Calculated properties

Calculations on hexagonal boron nitride (-0.75% biaxial strain in the (0001) plane) with GFN1-xTB (tight binding) (remark: without LO-TO splitting) yield a maximum zone-center phonon frequency (no LO-TO splitting) of 1300 cm⁻¹. Experiment gives unstrained BN (hexagonal layered (h-BN), P63/mmc) a highest zone-centre phonon of 1365 cm⁻¹ (powder, Raman spectroscopy).

With DFT-PBEsol, we obtain for Ge2Si [I-4m2] (-2% biaxial strain in the (110) plane) (remark: without LO-TO splitting) a maximum zone-center phonon frequency (no LO-TO splitting) of 412 cm⁻¹.

With WC, we obtain for Ta4GeC3 [P-43m] (remark: without LO-TO splitting) a maximum zone-center phonon frequency (no LO-TO splitting) of 698 cm⁻¹.

With PET-OMAD-S (machine-learned potential), we obtain for AgAu2Sn [F-43m] (remark: without LO-TO splitting) a maximum zone-center phonon frequency (no LO-TO splitting) of 121 cm⁻¹.

Calculations on In4Sb3P [P-43m] with DFT-PBEsol (remark: without LO-TO splitting) yield a maximum zone-center phonon frequency (no LO-TO splitting) of 278 cm⁻¹.

Calculations on β-silicon nitride (started as P63/m) with DFT-r2SCAN (remark: without LO-TO splitting) yield a maximum zone-center phonon frequency (no LO-TO splitting) of 1069 cm⁻¹. When it is measured, the highest zone-centre phonon is 1047 cm⁻¹ (Raman).

With DFT-PBEsol, we obtain for NbTaY2O8 [C2] (+1.5% uniaxial strain along [001], other dimensions held) (remark: without LO-TO splitting) a maximum zone-center phonon frequency (no LO-TO splitting) of 793 cm⁻¹.

With PBE+D3(BJ), we obtain for TiHfS4 [P2/m] (+0.75% shear strain between [010] and [001]) (remark: without LO-TO splitting) a maximum zone-center phonon frequency (no LO-TO splitting) of 347 cm⁻¹.

With DFT-PBEsol, we obtain for α-magnesium bismuthide (remark: without LO-TO splitting) a maximum zone-center phonon frequency (no LO-TO splitting) of 232 cm⁻¹.

Calculations on wurtzite aluminum nitride [P63mc] (on the lattice of WN) with DFT-r2SCAN (remark: without LO-TO splitting) yield a maximum zone-center phonon frequency (no LO-TO splitting) of 916 cm⁻¹. When AlN (F-43m) is measured, the highest zone-centre phonon is 646 cm⁻¹ (film, infrared spectroscopic ellipsometry).

With PET-OMat-S (machine-learned potential), we obtain for CoMnSr2O6 [P4/mmm] (remark: without LO-TO splitting) a maximum zone-center phonon frequency (no LO-TO splitting) of 486 cm⁻¹.

Calculations on α-lithium oxide (+3.6% biaxial strain in the (110) plane) with DFT-r2SCAN (remark: doubtful; without LO-TO splitting) yield a maximum zone-center phonon frequency (no LO-TO splitting) of 567 cm⁻¹. When unstrained Li2O (antifluorite, Fm-3m) is measured, the highest zone-centre phonon is 520 cm⁻¹ (powder, Raman spectroscopy).